Formula & Space group & Case & Theory & Remark & Electron affinity [eV] & observed \\
\hline
zinc monoselenide (ZnSe) & - & (110) thin film, approximately 12 Å thick & WC & - & 4.0 & - \\
HfSe2 & - & sheet & DFT (PBE) & - & 5.0 & - \\
tungsten(IV) sulfide (WS2) & - & 2D form & vdW-DF-cx & - & 4.0 & - \\
AlNO4 & P21 & (100) face, 11.6 Å slab & PW91 & - & 5.4 & - \\
GeSb2Te4 & R3m & sheet, 1 layer & r2SCAN meta-GGA & doubtful & 4.1 & - \\
MoSSe & P-3m1 & 2D form, 3-layer & PBE0@PBE & doubtful & 4.0 & - \\
GeSnO4 & Cmmm & (010) surface, 10.0 Å film & DFT-LDA & - & 6.6 & - \\
PbFBr & P4/nmm & 2D form, 1L & rev-vdW-DF2 & - & 4.3 & - \\
karrooite (magnesium dititanate) & Cmcm & (001) face, 5.0 Å slab & revTPSS & - & 3.0 & - \\
AgLiCl2 & R-3m & (10-10) surface, 8.6 Å film & HSE03 & - & 3.6 & - \\
ordered Hf0.5Ti0.5S2 & P2/m & 2D form, 3-layer & DFT-LDA & - & 6.0 & - \\
Na3BiO4 & I-42m & (100) face, 7.9 Å slab & DFT-LDA & - & 5.2 & - \\
PbCdSSe & P63mc & (10-10) face, 7.1 Å slab & HSE06@PBE & - & 3.5 & - \\
clausthalite (lead monoselenide) & - & (110) face, 17.5 Å slab & DFT (PBE) & - & 3.9 & PbSe (Fm-3m): electron affinity = 4.2 eV \\
α-germanium(II) selenide & - & 2D form, 1L & DFT (PBE) & - & 3.3 & GeSe (Pnma): electron affinity = 4.27 eV (ionisation energy less the band gap) \\
K2NiF4-type rubidium tetrachlorocadmate & - & (100) face, 13.0 Å slab & r2SCAN meta-GGA & - & 2.7 & - \\
HfSSe & P3m1 & 2D form, 4-layer & PBE+D3(BJ) & doubtful & 5.1 & - \\
Na2LiN3O6 & Imm2 & (010) surface, 5.1 Å film & HSE06@PBE & - & 1.9 & - \\
MgI2 & - & neutral I vacancy in a sheet, 36-atom cell & HSE06 hybrid DFT & - & 3.1 & - \\
MgCd2ZnS4 & P3m1 & (11-20) face, 10.0 Å slab & DFT (PBEsol) & - & 4.0 & - \\
ordered PbSe0.5Te0.5 & R-3m & (11-20) face, 8.9 Å slab & HSE06 hybrid DFT & - & 3.6 & - \\
monoclinic indium(II) selenide & - & 2D form, 2-layer & DFT-LDA & - & 4.1 & InSe (layered, R3m): electron affinity = 4.45 eV (few layers) \\
ordered Si1.5Ge0.5C & C2221 & (110) face, 9.1 Å slab & DFT (PBE) & - & 4.1 & - \\
BaSnF4 & P4/nmm & sheet, 2 layers & HSE06 hybrid DFT & doubtful: the step to a band edge, which was taken from another method's bands, may not hold here & 1.9 & - \\